Calculated properties

1. 27R-SiC, ε_[0001] = +1.5%, uniaxial: MEAM (force field) V/N 10.5 Å³ per atom; vs measured: unstrained SiC (27-layer polytype, R3m): volume 10.34 Å³/atom (diffraction)